Q: What does DFT-LDA give for Pt3GeO4 (Cm) (remark: doubtful: it includes the strain energy of another functional's geometry)?
A: The enthalpy of formation is -0.36 eV per atom.

In experiments on PtAl2 (Fm-3m), the formation enthalpy is -252 kJ/mol (quoted from the de Boer and Pretorius compilations).
Q: What does MACE-MPA-0 (machine-learned potential) give for fluorite-type PtAl2 (Fm-3m)?
A: The enthalpy of formation is -0.90 eV per atom.

Task: estimate the DFT (PBE) result for DyCo12B6 (R-3m).
Answer: enthalpy of formation -0.35 eV per atom

Q: What does r2SCAN+D3(BJ) give for WMo3S8 (Pmm2)?
A: The enthalpy of formation is -1.04 eV per atom.